Relaxed structures from a DFT study of interstitial Ag in Cu2O (Pn-3m)

They can include metastable forms and reference structures, such as a clean host or a free molecule. Learned potentials proposed many of the starting structures, and made any amorphous part.

A periodic cell (AgCu36O18, charge +1), relaxed in r2SCAN with forces of up to 0.17 eV/Å left:
55
Lattice="0 -4.2466 -8.4931 -8.4931 0 4.2466 -4.2466 8.4931 0" pbc="T T T"
Cu -0.26 -3.992 -8.236
O -3.141 1.213 -7.614
Cu -4.196 2.226 -6.481
Cu -6.358 4.246 -6.383
Cu -2.266 0.226 -6.335
Cu -4.373 -2.245 -6.211
O -9.198 2.829 -5.653
O -5.266 3.181 -5.315
O -5.41 -1.139 -5.131
O -1.417 -0.732 -5.013
Cu -10.371 1.884 -4.538
Cu -8.068 3.863 -4.509
Cu -2.214 2.14 -4.259
Ag -10.458 4.461 -4.308
Cu -8.551 0.018 -4.201
Cu -4.29 -0.044 -4.155
Cu -6.266 2.051 -4.237
Cu -4.249 4.222 -4.156
Cu -2.308 -2.083 -4.136
Cu -6.715 -1.685 -3.901
O -3.172 1.023 -3.15
O -7.454 1.111 -3.16
O -7.476 5.097 -3.241
O -7.802 -2.846 -2.828
Cu -8.619 2.189 -2.208
Cu -8.56 6.209 -2.232
Cu -2.06 0.045 -2.059
Cu -6.366 0.08 -2.063
Cu -4.233 2.075 -2.092
Cu -6.361 4.127 -2.144
Cu -4.105 6.439 -2.078
Cu -8.876 -1.788 -1.821
Cu -10.961 4.471 -1.831
O -5.269 -1.116 -1.159
O -9.758 3.221 -1.168
O -5.282 3.139 -1.03
O -5.142 7.558 -1.02
Cu -8.485 4.132 -0.196
Cu -4.2 -0.036 -0.088
Cu -4.202 4.286 -0.071
Cu -6.157 6.3 -0.144
Cu -2.222 2.123 0.038
Cu -10.541 6.317 -0.029
Cu -6.297 2.053 0.058
Cu -8.572 0.115 0.177
O -7.126 4.988 0.711
O -3.279 1.047 1.116
O -11.617 5.298 1.095
O -7.285 0.97 1.175
Cu -6.081 -0.334 1.751
Cu -8.178 6.027 1.775
Cu -6.267 4.059 2.047
Cu -10.564 4.142 2.094
Cu -8.387 2.011 2.26
O -9.538 3.098 3.226

A periodic cell (AgCu36O18, charge -1), relaxed in r2SCAN with forces of up to 0.13 eV/Å left:
55
Lattice="0 -4.2466 -8.4931 -8.4931 0 4.2466 -4.2466 8.4931 0" pbc="T T T"
Cu -0.128 -3.978 -8.256
O -3.152 1.235 -7.633
Cu -4.203 2.237 -6.496
Cu -6.316 4.195 -6.445
Cu -2.288 0.267 -6.332
Cu -4.407 -2.27 -6.214
O -5.268 3.15 -5.306
O -5.442 -1.109 -5.167
O -1.449 -0.652 -4.976
Cu -7.945 3.741 -4.58
Cu -10.39 1.977 -4.546
Cu -4.319 -0.024 -4.196
Cu -6.232 1.99 -4.214
Cu -2.231 2.164 -4.213
Cu -4.255 4.207 -4.168
Ag -10.224 4.607 -4.231
Cu -2.305 -2.039 -4.109
Cu -8.639 0.079 -4.107
Cu -6.84 -1.594 -3.934
O -7.428 5.064 -3.292
O -3.194 1.006 -3.149
O -7.458 1.129 -3.104
O -7.852 -2.789 -2.769
Cu -8.605 6.147 -2.307
Cu -8.641 2.21 -2.173
Cu -6.312 4.133 -2.174
Cu -2.051 0.052 -2.063
Cu -4.24 2.066 -2.087
Cu -4.083 6.462 -2.126
Cu -6.353 0.088 -2.031
Cu -8.92 -1.722 -1.791
Cu -10.994 4.484 -1.823
O -5.23 -1.127 -1.187
O -9.776 3.238 -1.12
O -5.069 7.614 -1.058
O -5.276 3.134 -1.022
Cu -8.45 4.138 -0.215
Cu -6.097 6.353 -0.202
Cu -4.199 -0.043 -0.087
Cu -4.195 4.29 -0.075
Cu -10.513 6.333 -0.035
Cu -6.32 2.079 0.075
Cu -2.24 2.142 0.072
Cu -8.587 0.201 0.188
O -7.057 5.014 0.619
O -3.273 1.027 1.125
O -11.619 5.303 1.054
O -7.319 1.036 1.219
Cu -8.147 6.02 1.682
Cu -6.123 -0.307 1.795
Cu -6.225 4.107 1.988
Cu -10.599 4.174 2.104
Cu -8.414 2.091 2.301
O -9.186 7.027 2.752
O -9.589 3.161 3.271

A periodic cell (AgCu36O18, atomic moments summing to 0.9 μB), relaxed in r2SCAN with forces of up to 0.14 eV/Å left:
55
Lattice="0 -4.2466 -8.4931 -8.4931 0 4.2466 -4.2466 8.4931 0" pbc="T T T"
Cu -0.258 -3.981 -8.23
O -3.146 1.214 -7.616
Cu -4.195 2.233 -6.485
Cu -6.353 4.239 -6.387
Cu -2.292 0.237 -6.318
Cu -4.374 -2.254 -6.209
O -5.266 3.176 -5.311
O -5.404 -1.134 -5.13
O -1.437 -0.714 -4.993
Cu -10.362 1.891 -4.544
Cu -8.059 3.837 -4.526
Ag -10.452 4.462 -4.308
Cu -8.56 0.03 -4.191
Cu -4.297 -0.032 -4.16
Cu -6.26 2.04 -4.234
Cu -2.218 2.146 -4.246
Cu -4.252 4.218 -4.153
Cu -2.313 -2.08 -4.123
Cu -6.725 -1.666 -3.889
O -7.479 5.087 -3.245
O -3.179 1.024 -3.145
O -7.453 1.114 -3.15
O -7.826 -2.819 -2.802
Cu -8.627 2.189 -2.207
Cu -6.349 4.133 -2.155
Cu -8.577 6.199 -2.238
Cu -2.068 0.044 -2.054
Cu -4.235 2.079 -2.09
Cu -4.102 6.447 -2.081
Cu -6.368 0.088 -2.046
Cu -8.893 -1.771 -1.802
Cu -10.972 4.481 -1.825
O -5.267 -1.112 -1.155
O -9.768 3.216 -1.163
O -5.282 3.14 -1.03
O -5.141 7.566 -1.023
Cu -8.478 4.108 -0.204
Cu -6.152 6.294 -0.167
Cu -4.199 -0.031 -0.087
Cu -4.199 4.281 -0.067
Cu -2.219 2.127 0.04
Cu -10.538 6.314 -0.028
Cu -6.299 2.051 0.057
Cu -8.582 0.136 0.183
O -7.093 4.952 0.674
O -3.272 1.047 1.114
O -11.621 5.298 1.094
O -7.288 0.976 1.177
Cu -6.069 -0.343 1.743
Cu -8.145 5.982 1.742
Cu -6.243 4.05 2.034
Cu -10.57 4.147 2.097
Cu -8.383 2.023 2.268
O -9.167 7.029 2.796
O -9.542 3.108 3.23

A periodic cell (AgCu36O18, charge +1), relaxed in r2SCAN with forces of up to 0.18 eV/Å left:
55
Lattice="0 -4.2466 -8.4931 -8.4931 0 4.2466 -4.2466 8.4931 0" pbc="T T T"
O -3.197 1.106 -7.433
Cu -4.358 2.172 -6.474
Cu -2.096 0.126 -6.297
Cu -6.539 0.234 -6.338
Cu -6.667 4.437 -6.215
Cu -4.65 -1.828 -6.083
O -5.507 3.208 -5.469
O -1.001 -1.08 -5.398
O -9.569 3.25 -5.328
O -5.691 -0.757 -5.044
Cu -4.255 4.145 -4.493
Cu -2.018 -2.218 -4.33
Cu -6.453 2.153 -4.288
Cu -6.596 -2.097 -4.17
Cu -10.543 2.11 -4.245
Cu -8.499 4.263 -4.202
Cu -8.543 0.018 -4.146
Cu -4.355 0.103 -4.117
O -7.528 -3.395 -3.265
O -3.04 0.96 -3.163
O -7.343 5.283 -3.182
O -7.411 1.072 -3.14
Cu -1.853 -0.391 -2.623
Cu -3.975 6.016 -2.496
Cu -8.565 -2.259 -2.233
Cu -6.298 4.127 -2.171
Cu -10.609 4.172 -2.182
Cu -4.081 -2.064 -2.111
Cu -6.292 0.057 -2.087
Cu -8.474 2.133 -2.085
Cu -4.109 1.979 -2.03
O -4.999 7.065 -1.426
O -5.137 -0.949 -1.061
O -5.257 3.075 -1.057
O -9.532 3.205 -1.043
Ag -2.053 0.357 -0.307
Cu -6.165 6.19 -0.26
Cu -10.42 6.299 -0.196
Cu -8.451 0.033 -0.084
Cu -8.44 4.32 -0.06
Cu -10.558 2.092 0.008
Cu -6.46 2.171 0.039
Cu -4.319 4.287 0.005
Cu -4.522 0.224 0.247
Cu -2.48 2.636 0.409
O -11.404 5.01 0.674
O -7.418 5.509 0.914
O -7.568 1.144 1.123
O -3.555 1.385 1.396
Cu -10.529 4.124 2.03
Cu -8.493 6.521 2.032
Cu -6.415 0.091 2.13
Cu -8.673 2.095 2.285
O -9.699 3.197 3.382
Cu -12.42 8.112 3.99

A periodic cell (AgCu36O18, atomic moments summing to 0.9 μB), relaxed in r2SCAN with forces of up to 0.11 eV/Å left:
55
Lattice="0 -4.2466 -8.4931 -8.4931 0 4.2466 -4.2466 8.4931 0" pbc="T T T"
O -3.452 1.293 -7.526
Cu -4.517 -2.052 -6.525
Cu -2.448 0.18 -6.505
Cu -4.353 2.353 -6.324
Cu -6.405 4.417 -6.228
O -1.298 -0.851 -5.575
O -5.523 -0.956 -5.394
O -9.503 3.248 -5.23
O -5.2 3.474 -5.148
Cu -2.85 -1.885 -4.75
Cu -4.404 0.045 -4.284
Cu -6.302 2.29 -4.269
Cu -6.408 -2.048 -4.181
Cu -8.392 -0.06 -4.189
Cu -8.479 4.357 -4.188
Cu -2.128 2 -4.11
Cu -12.599 4.306 -4.116
Cu -10.546 2.282 -4.036
Cu -3.822 4.018 -3.97
Ag -4.891 6.277 -3.719
O -7.428 1.222 -3.283
O -7.462 5.496 -3.164
O -3.197 0.855 -3.116
O -7.356 -3.108 -2.992
Cu -8.572 -1.976 -2.168
Cu -6.471 0.072 -2.182
Cu -6.353 4.376 -2.186
Cu -4.395 -2.082 -2.099
Cu -1.959 -0.143 -2.146
Cu -4.232 2.018 -2.115
Cu -8.519 2.175 -2.144
Cu -10.578 4.254 -1.954
Cu -3.707 6.226 -1.618
O -5.323 3.192 -1.187
O -5.539 -1.069 -1.066
O -5.039 7.443 -1.014
O -9.565 3.092 -0.931
Cu -8.621 0.203 -0.276
Cu -6.379 2.127 -0.11
Cu -6.277 6.477 -0.056
Cu -4.435 -0.046 0.006
Cu -8.508 4.286 -0.003
Cu -4.408 4.274 -0.001
Cu -2.148 1.903 0.101
Cu -10.577 6.277 0.166
O -7.39 0.964 0.907
O -7.481 5.499 0.925
O -3.384 0.993 1.106
O -11.229 5.073 1.441
Cu -6.512 4.389 2.019
Cu -6.343 -0.038 2.086
Cu -8.447 6.483 2.145
Cu -8.363 1.889 2.161
Cu -10.231 3.9 2.379
O -9.287 2.791 3.476

A periodic cell (AgCu36O18, charge +1), relaxed in r2SCAN with forces of up to 0.22 eV/Å left:
55
Lattice="0 -4.2466 -8.4931 -8.4931 0 4.2466 -4.2466 8.4931 0" pbc="T T T"
Cu -0.188 -3.98 -8.268
O -3.143 1.221 -7.617
Cu -4.191 2.229 -6.479
Cu -6.339 4.242 -6.407
Cu -2.252 0.238 -6.346
Cu -4.383 -2.233 -6.232
O -5.269 3.174 -5.315
O -5.425 -1.118 -5.167
O -1.403 -0.718 -5.025
Cu -10.393 1.911 -4.548
Cu -8.001 3.851 -4.539
Cu -2.308 -2.06 -4.152
Cu -8.578 0.039 -4.171
Cu -4.305 -0.036 -4.179
Cu -6.258 2.041 -4.223
Cu -2.221 2.145 -4.246
Cu -4.256 4.224 -4.166
Ag -10.333 4.502 -4.219
Cu -6.739 -1.667 -3.946
O -7.464 5.114 -3.257
O -3.187 1.016 -3.155
O -7.464 1.127 -3.138
O -7.786 -2.835 -2.835
Cu -8.625 2.209 -2.182
Cu -6.356 4.138 -2.158
Cu -8.56 6.217 -2.241
Cu -6.359 0.082 -2.069
Cu -2.054 0.055 -2.067
Cu -4.24 2.077 -2.097
Cu -4.093 6.458 -2.105
Cu -8.864 -1.772 -1.836
Cu -10.967 4.479 -1.806
O -5.261 -1.108 -1.163
O -9.757 3.239 -1.135
O -5.283 3.151 -1.037
O -5.106 7.591 -1.043
Cu -8.463 4.16 -0.201
Cu -4.197 -0.037 -0.081
Cu -4.201 4.3 -0.081
Cu -6.131 6.361 -0.144
Cu -2.227 2.143 0.048
Cu -10.537 6.342 -0.024
Cu -6.309 2.087 0.06
Cu -8.572 0.136 0.179
O -7.115 5.049 0.691
O -3.274 1.051 1.117
O -11.622 5.308 1.073
O -7.3 1.012 1.182
Cu -6.113 -0.285 1.796
Cu -8.173 6.083 1.752
Cu -6.258 4.11 2.018
Cu -10.586 4.166 2.098
Cu -8.406 2.056 2.251
O -9.216 7.099 2.834
O -9.557 3.132 3.233

A periodic cell (AgCu36O18, charge -1), relaxed in r2SCAN:
55
Lattice="0 -4.2466 -8.4931 -8.4931 0 4.2466 -4.2466 8.4931 0" pbc="T T T"
Cu -0.253 -3.953 -8.203
O -3.142 1.22 -7.624
Cu -4.191 2.24 -6.491
Cu -6.35 4.234 -6.382
Cu -2.305 0.244 -6.312
Cu -4.382 -2.282 -6.199
O -5.262 3.172 -5.304
O -5.407 -1.141 -5.131
O -1.483 -0.688 -4.951
Cu -10.347 1.892 -4.558
Cu -8.067 3.796 -4.548
Ag -10.442 4.483 -4.31
Cu -8.574 0.039 -4.18
Cu -4.31 -0.023 -4.175
Cu -6.251 2.022 -4.234
Cu -2.219 2.149 -4.235
Cu -2.35 -2.065 -4.078
Cu -4.251 4.213 -4.141
Cu -6.744 -1.639 -3.866
O -7.499 5.056 -3.252
O -3.185 1.018 -3.146
O -7.45 1.113 -3.143
O -7.854 -2.778 -2.754
Cu -8.612 6.175 -2.251
Cu -8.638 2.182 -2.209
Cu -6.332 4.141 -2.169
Cu -4.233 2.077 -2.093
Cu -4.091 6.471 -2.074
Cu -2.072 0.046 -2.047
Cu -6.364 0.097 -2.03
Cu -8.931 -1.737 -1.763
Cu -10.987 4.486 -1.827
O -5.261 -1.113 -1.154
O -9.776 3.212 -1.163
O -5.274 3.142 -1.034
O -5.125 7.597 -1.014
Cu -8.455 4.079 -0.222
Cu -6.128 6.298 -0.189
Cu -4.194 -0.029 -0.09
Cu -4.187 4.279 -0.071
Cu -6.295 2.046 0.048
Cu -2.222 2.135 0.046
Cu -10.529 6.306 -0.028
Cu -8.597 0.153 0.191
O -7.05 4.924 0.627
O -3.266 1.042 1.115
O -11.625 5.303 1.099
O -7.287 0.98 1.175
Cu -6.062 -0.35 1.732
Cu -8.12 5.946 1.692
Cu -6.206 4.035 2.004
Cu -10.57 4.146 2.092
Cu -8.367 2.029 2.281
O -9.146 6.985 2.742
O -9.545 3.112 3.232

A periodic cell (AgCu36O18, atomic moments summing to 0.9 μB), relaxed in r2SCAN with forces of up to 0.13 eV/Å left:
55
Lattice="0 -4.2466 -8.4931 -8.4931 0 4.2466 -4.2466 8.4931 0" pbc="T T T"
Cu -0.16 -3.972 -8.265
O -3.145 1.231 -7.63
Cu -4.192 2.234 -6.488
Cu -6.326 4.224 -6.424
Cu -2.278 0.253 -6.339
Cu -4.402 -2.249 -6.224
O -5.269 3.16 -5.311
O -5.438 -1.107 -5.17
O -1.429 -0.687 -5.004
Cu -7.974 3.793 -4.559
Cu -10.386 1.953 -4.549
Cu -4.315 -0.028 -4.189
Cu -6.248 2.016 -4.217
Cu -2.226 2.151 -4.224
Cu -4.253 4.211 -4.165
Ag -10.273 4.559 -4.222
Cu -2.297 -2.054 -4.125
Cu -8.616 0.065 -4.14
Cu -6.787 -1.624 -3.937
O -7.439 5.084 -3.275
O -3.192 1.007 -3.149
O -7.463 1.127 -3.119
O -7.819 -2.806 -2.802
Cu -8.572 6.184 -2.277
Cu -8.636 2.207 -2.173
Cu -6.33 4.13 -2.166
Cu -6.352 0.085 -2.051
Cu -2.052 0.05 -2.063
Cu -4.241 2.069 -2.09
Cu -4.082 6.459 -2.113
Cu -8.889 -1.744 -1.817
Cu -10.979 4.485 -1.816
O -5.241 -1.119 -1.177
O -9.771 3.235 -1.125
O -5.083 7.602 -1.052
O -5.279 3.138 -1.025
Cu -8.465 4.151 -0.207
Cu -6.101 6.351 -0.174
Cu -4.195 -0.04 -0.085
Cu -4.196 4.292 -0.078
Cu -10.522 6.336 -0.033
Cu -6.318 2.08 0.071
Cu -2.239 2.145 0.064
Cu -8.585 0.159 0.191
O -7.086 5.03 0.647
O -3.277 1.04 1.123
O -11.62 5.306 1.06
O -7.318 1.023 1.204
Cu -8.162 6.051 1.704
Cu -6.119 -0.297 1.796
Cu -6.24 4.115 1.999
Cu -10.596 4.17 2.1
Cu -8.421 2.074 2.282
O -9.194 7.06 2.784
O -9.58 3.15 3.255

A periodic cell (AgCu80O40, charge +1), relaxed in r2SCAN:
121
Lattice="4.2466 8.4931 8.4931 8.4931 -4.2466 8.4931 4.2466 8.4931 -8.4931" pbc="T T T"
Cu 6.06 8.753 -6.077
Cu 6.323 6.417 -4.343
Cu 6.397 10.662 -4.217
O 5.307 5.347 -3.237
O 5.326 9.561 -3.188
Cu 6.334 4.253 -2.171
Cu 8.515 6.301 -2.169
Cu 8.525 10.573 -2.174
Cu 2.116 4.164 -2.086
Cu 4.278 6.351 -2.085
Cu 6.39 8.479 -2.146
Cu 6.474 12.754 -2.106
O 7.444 7.37 -1.125
O 7.53 11.664 -1.071
O 3.052 3.111 -0.904
Cu 8.466 8.501 -0.099
Cu 8.571 12.817 -0.081
Cu 4.165 4.244 0.029
Cu 8.417 4.231 -0.042
Cu 6.346 6.368 -0.041
Cu 10.556 6.398 -0.045
Cu 4.262 8.524 0.048
Cu 6.403 10.664 -0.008
Cu 12.449 4.507 0.229
Cu 1.756 2.562 0.337
O 5.201 0.948 0.947
O 9.44 9.688 0.912
O 9.643 13.963 0.889
O 9.514 5.284 0.997
O 5.228 5.368 1.026
O 5.31 9.64 1.066
O 13.412 5.64 1.405
Cu 4.146 2.045 2.016
Cu 8.449 2.086 2
Cu 6.261 4.242 2.045
Cu 8.452 6.347 2.049
Cu 8.554 14.972 1.998
Cu 10.558 4.21 2.087
Cu 4.204 6.441 2.119
Cu 6.359 8.522 2.084
Cu 10.426 8.745 2.136
Cu 8.405 10.684 2.07
Cu 10.569 12.875 2.051
Cu 12.416 6.802 2.379
O 3.062 -0.977 3.036
O 7.279 3.073 3.029
O 3.17 3.186 3.118
O 11.698 3.188 3.133
O 7.436 7.442 3.115
O 7.372 11.683 3.221
O 11.499 11.796 3.212
O 11.363 7.854 3.442
Cu 8.494 4.024 4.021
Cu 6.38 6.308 4.128
Cu 4.185 -0.03 4.152
Cu 8.502 -0.036 4.233
Cu 6.292 2.016 4.158
Cu 10.694 2.039 4.172
Cu 4.253 4.221 4.195
Cu 10.595 6.365 4.205
Cu 8.491 8.547 4.17
Cu 8.459 12.756 4.248
Cu 12.683 12.765 4.234
Cu 12.724 4.222 4.282
Cu 4.28 8.514 4.304
Cu 6.357 10.597 4.31
Cu 10.462 10.726 4.308
Cu 12.678 8.723 4.388
O 9.804 4.891 4.977
O 5.28 0.951 5.261
O 9.644 0.975 5.257
O 5.326 5.283 5.252
O 13.842 13.724 5.289
O 5.399 9.467 5.413
O 9.47 9.577 5.365
O 13.916 9.633 5.388
Cu 8.752 5.941 6.038
Cu 6.627 8.18 5.982
Cu 6.42 4.173 6.248
Cu 6.385 -0.07 6.323
Cu 8.57 2.033 6.308
Cu 10.739 4.019 6.299
Cu 10.67 8.542 6.335
Cu 4.36 6.415 6.369
Cu 12.778 6.379 6.37
Cu 12.751 10.638 6.406
Cu 14.955 12.729 6.372
Cu 8.565 -2.193 6.469
Cu 8.361 10.535 6.503
O 7.786 7.099 7.041
O 7.515 3.139 7.324
O 7.465 -1.057 7.444
O 11.719 7.45 7.413
O 11.589 11.654 7.411
O 11.732 3.115 7.55
O 16.086 11.766 7.468
Cu 6.634 6.13 8.169
Cu 8.89 8.169 8.179
Cu 6.376 2.159 8.384
Cu 8.561 4.198 8.423
Cu 12.817 8.511 8.445
Ag 6.482 8.678 8.427
Cu 10.523 10.562 8.444
Cu 10.702 6.328 8.477
Cu 14.973 10.686 8.473
Cu 8.38 0.113 8.554
Cu 10.576 2.142 8.6
O 9.527 5.338 9.51
O 13.882 9.596 9.484
O 9.433 1.167 9.662
Cu 8.402 6.439 10.489
Cu 10.582 4.327 10.631
Cu 12.708 6.42 10.622
Cu 10.541 8.482 10.574
Cu 14.867 8.523 10.612
Cu 10.546 0.113 10.709
Cu 8.348 2.254 10.668
O 11.678 3.29 11.686
O 11.615 7.464 11.673
Cu 10.602 6.353 12.731
Cu 10.672 2.204 12.771

A periodic cell (AgCu80O40, atomic moments summing to 0.9 μB), relaxed in r2SCAN:
121
Lattice="4.2466 8.4931 8.4931 8.4931 -4.2466 8.4931 4.2466 8.4931 -8.4931" pbc="T T T"
Cu 6.026 8.759 -6.075
Cu 6.316 6.417 -4.352
Cu 6.384 10.66 -4.221
O 5.298 5.347 -3.247
O 5.313 9.558 -3.193
Cu 6.319 4.249 -2.179
Cu 8.515 6.299 -2.177
Cu 6.383 8.476 -2.158
Cu 8.516 10.567 -2.189
Cu 2.115 4.168 -2.086
Cu 4.272 6.354 -2.093
Cu 6.475 12.753 -2.117
O 7.439 7.368 -1.138
O 7.519 11.652 -1.083
O 3.048 3.117 -0.907
Cu 8.409 4.227 -0.052
Cu 6.343 6.367 -0.05
Cu 8.455 8.506 -0.112
Cu 8.562 12.796 -0.082
Cu 4.162 4.248 0.02
Cu 10.548 6.403 -0.049
Cu 6.39 10.659 -0.019
Cu 12.442 4.522 0.236
Cu 1.733 2.575 0.339
O 9.417 9.707 0.893
O 9.632 13.954 0.87
O 9.505 5.279 0.984
O 5.229 5.367 1.019
O 5.304 9.642 1.068
O 13.371 5.675 1.431
Cu 4.12 2.031 2.007
Cu 8.436 2.09 1.991
Cu 6.257 4.241 2.043
Cu 8.446 6.345 2.034
Cu 10.563 12.877 2.035
Cu 8.552 14.969 1.983
Cu 10.55 4.192 2.067
Cu 4.206 6.44 2.11
Cu 6.358 8.521 2.078
Cu 10.408 8.788 2.129
Cu 8.386 10.704 2.057
Cu 12.387 6.845 2.391
O 3.049 -0.981 3.025
O 7.27 3.071 3.03
O 3.161 3.186 3.117
O 11.691 3.178 3.123
O 7.434 7.437 3.104
O 7.351 11.684 3.221
O 11.493 11.807 3.205
O 11.34 7.912 3.447
Cu 8.507 4.018 4
Cu 4.172 -0.047 4.147
Cu 6.375 6.303 4.116
Cu 8.496 -0.041 4.231
Cu 6.272 2.015 4.151
Cu 10.69 2.031 4.165
Cu 4.247 4.218 4.191
Cu 10.588 6.404 4.197
Cu 8.481 8.545 4.167
Cu 8.447 12.753 4.244
Cu 12.682 12.766 4.23
Cu 12.718 4.209 4.276
Cu 4.285 8.519 4.298
Cu 6.338 10.589 4.307
Cu 10.444 10.742 4.295
Cu 12.67 8.754 4.393
O 9.85 4.877 4.921
O 5.322 5.279 5.243
O 5.268 0.94 5.251
O 9.64 0.97 5.251
O 13.844 13.716 5.288
O 5.394 9.461 5.419
O 9.466 9.582 5.352
O 13.922 9.647 5.39
Cu 8.78 5.896 6.002
Cu 6.62 8.142 5.982
Cu 6.423 4.169 6.232
Cu 6.369 -0.072 6.323
Cu 8.568 2.028 6.301
Cu 10.761 4.024 6.274
Cu 10.666 8.549 6.328
Cu 4.361 6.414 6.366
Cu 12.77 6.376 6.37
Cu 12.75 10.643 6.411
Cu 14.954 12.716 6.37
Cu 8.561 -2.192 6.476
Cu 8.351 10.526 6.503
O 7.816 7.047 7.004
O 7.517 3.137 7.314
O 7.455 -1.046 7.444
O 11.713 7.452 7.407
O 11.574 11.653 7.406
O 11.732 3.122 7.545
O 16.086 11.765 7.469
Cu 6.633 6.124 8.149
Cu 8.888 8.15 8.163
Cu 6.368 2.166 8.371
Cu 8.563 4.197 8.412
Cu 12.809 8.51 8.441
Ag 6.479 8.681 8.423
Cu 10.512 10.556 8.442
Cu 12.754 4.28 8.537
Cu 10.701 6.326 8.472
Cu 14.97 10.687 8.466
Cu 8.37 0.125 8.557
Cu 10.57 2.154 8.595
O 9.438 9.435 9.434
O 9.528 5.333 9.504
O 13.872 9.6 9.475
O 9.432 1.179 9.661
Cu 8.396 6.435 10.482
Cu 10.584 4.325 10.623
Cu 12.702 6.422 10.625
Cu 10.535 8.488 10.57
Cu 14.862 8.534 10.604
Cu 10.542 0.118 10.708
Cu 8.349 2.272 10.659
O 11.686 3.292 11.677
O 11.605 7.467 11.671
Cu 10.594 6.351 12.726
Cu 10.682 2.204 12.765

A periodic cell (AgCu36O18, charge +1), relaxed in r2SCAN with forces of up to 0.15 eV/Å left:
55
Lattice="0 -4.2466 -8.4931 -8.4931 0 4.2466 -4.2466 8.4931 0" pbc="T T T"
O -3.045 1.08 -7.263
Cu -1.869 -0.161 -6.556
Cu -6.429 4.177 -6.424
Cu -4.22 -1.984 -6.31
Cu -6.409 0.106 -6.321
Cu -4.192 2.136 -6.261
O -0.763 -1.362 -5.642
O -5.247 -0.859 -5.261
O -9.625 3.207 -5.349
O -5.331 3.207 -5.289
Cu -1.888 -2.542 -4.627
Cu -6.2 -2.136 -4.344
Cu -8.512 -0.006 -4.304
Cu -6.47 2.177 -4.254
Cu -8.496 4.259 -4.342
Cu -10.575 2.118 -4.204
Cu -4.254 4.288 -4.219
Cu -4.562 0.358 -4.047
Cu -2.394 2.397 -4.014
Ag -2.101 -0.204 -3.94
O -7.15 -3.464 -3.486
O -7.391 5.364 -3.365
O -7.467 1.04 -3.187
O -3.582 1.48 -2.889
Cu -8.2 -2.415 -2.425
Cu -4.182 -2.046 -2.26
Cu -10.518 4.063 -2.185
Cu -4.46 6.547 -2.215
Cu -6.365 -0.032 -2.147
Cu -8.534 2.031 -2.045
Cu -6.511 4.428 -2.047
Cu -4.578 2.526 -1.798
Cu -2.519 0.437 -1.651
O -5.262 -1.09 -1.098
O -5.561 7.57 -1.12
O -9.614 3.055 -0.938
O -5.61 3.544 -0.704
Cu -8.167 -0.223 -0.326
Cu -8.577 4.222 0.036
Cu -10.587 6.351 -0.017
Cu -6.51 6.435 -0.024
Cu -4.35 0.023 0.075
Cu -2.214 2.246 0.06
Cu -6.564 2.221 0.15
Cu -4.266 4.384 0.234
O -7.601 0.969 0.995
O -3.254 1.109 1.112
O -7.504 5.32 1.053
O -11.775 5.454 1.096
Cu -6.464 -0.01 2.066
Cu -8.654 2.076 2.053
Cu -8.563 6.389 2.097
Cu -10.715 4.385 2.187
O -9.633 3.214 3.141
Cu -8.486 -0.078 4.076
